YScNb<sub>2</sub>O<sub>8</sub> [#3], neutral Y-on-Nb antisite defect (YNb) (6-fold site), periodic cell with 24 atoms / PBEsol / avg. 1NN radial relaxation around the defect (+ outward, − inward): 0.253 angstrom / largest atomic shift in the host crystal: 0.683 angstrom
AuCuSn2 [R3], neutral Cu vacancy (site 1 of 3), 24-atom cell, from the pure elements / PET-MAD-S 1.6 (machine-learned potential) / defect formation enthalpy ΔH<sub>f</sub>: 0.26 eV
Bi3SbSeTe5 [Cm] / GLLB-SC / calculated bandgap energy: 0.73 eV
MgZn3Sn2Si2N8 [C2] / HSE06@PBE / calculated bandgap energy: 2.67 eV
Ta<sub>3</sub>C<sub>2</sub>Si [#194] / r²SCAN / mean density of states in a window of roughly ±0.4 eV centred on E<sub>F</sub>: 0.436 states/eV per atom
Zn2Cd4Se3Te3 [Cm] / PBEsol / ΔH<sub>f</sub>: -0.47 eV/atom
HfNb<sub>2</sub>(11-20) surface [#164], thickness t = 9.4 Å / r2SCAN+rVV10 (remark: doubtful: it includes the strain energy of another functional's geometry) / surface energy σ: 2.23 J/m²
lanthanum orthotantalate(010) surface [#13], thickness t = 11.3 Å / HSE06@PBE / valence band maximum below the vacuum level: 7.89 eV
NaLiNb2O6 [R3], Pb substituting for Li, 1 in 4 / PET-OMat-S (machine-learned potential) / substitutional energy: 2.49 eV
SnGeSi5C5 [Cm] / optB88-vdW (remark: doubtful: it includes the strain energy of another functional's geometry) / ΔH<sub>f</sub>: 0.58 eV/atom
α-germanium(II) sulfide, two-dimensional structure, 2 monolayers / r²SCAN / valence band maximum below the vacuum level: 5.12 eV [measured: GeS (orthorhombic (GeS-type, Pnma)): ionisation energy 5.7 eV (photoemission)]
Sc3InAlN5 [I4mm], (110) surface, 8.9 Å film / PBEsol / valence band maximum below the vacuum level: 3.90 eV
B1 calcium monotelluride / PBEsol / Hill shear modulus: 25.37 GPa / E<sub>VRH</sub>: 62.99 GPa / c<sub>11</sub>: 94.09 GPa / c<sub>12</sub>: 13.86 GPa / c<sub>44</sub>: 18.51 GPa / Poisson's ratio (Voigt–Reuss–Hill average): 0.241
ordered Ga<sub>0.5</sub>Al<sub>0.5</sub>N [#156], Pb dopant on a Ga site (PbGa), substituted fraction x = 1/9 / RPBE / net spin magnetisation per cell: 0.926 μB / max. atomic spin moment m<sub>s</sub>: 0.225 μB
LaAgO<sub>2</sub> [#166], Ba dopant on a La site (BaLa), substituted fraction x = 1/7 / PBE / substitutional energy: 3.78 eV
BiSb<sub>3</sub>Se<sub>3</sub>Te<sub>3</sub> [#8], two-dimensional structure, 2 monolayers / r2SCAN+D3(BJ) / calculated bandgap energy: 0.54 eV
ordered Ta<sub>0.5</sub>Nb<sub>0.5</sub>P(11-20) surface [#187], thickness t = 8.3 Å / PBE / surface energy σ: 2.42 J/m²
lonsdaleite (carbon), (0001) surface plane, 6.2 Å film with H-terminated surfaces / LDA / calculated minimum vertical band gap: 2.627 eV [measured: bulk C (diamond, Fd-3m): smallest direct gap 7.12 eV (natural diamond, onset of direct absorption, optical absorption)]
Fe<sub>2</sub>Co<sub>3</sub>Ni<sub>3</sub> [#47] / PBEsol / unit cell dimension a: 3.472 angstrom / unit-cell edge length b: 3.479 angstrom / c: 7.013 angstrom
NbWO4 [Cmmm], (010) surface, 7.1 Å film / PBE / work function φ: 5.27 eV
MnFePtNi [#99], neutral Ni monovacancy (VNi), periodic cell with 32 atoms / PBEsol / mean density of states in a window of roughly ±0.4 eV centred on E<sub>F</sub>: 0.918 states/eV per atom / spin polarization ratio near the Fermi energy: -27.61 % / net spin magnetisation per cell: 58.37 μB / max. atomic spin moment m<sub>s</sub>: 3.431 μB
rock-salt hafnium(IV) carbide(001) surface, thickness t = 20.7 Å / LDA / mean density of states in a window of roughly ±0.2 eV centred on E<sub>F</sub>: 0.120 states/eV per atom
C54-titanium disilicide(001) surface, thickness t = 12.8 Å / r²SCAN (remark: doubtful: it includes the strain energy of another functional's geometry) / surface energy σ: 1.99 J/m²
1T-SnSe2 [P-3m1], sheet, 3 layers / LDA / CBM depth below vacuum: 5.48 eV [measured: SnSe2 (P-3m1): electron affinity 5.18 eV (n-type)]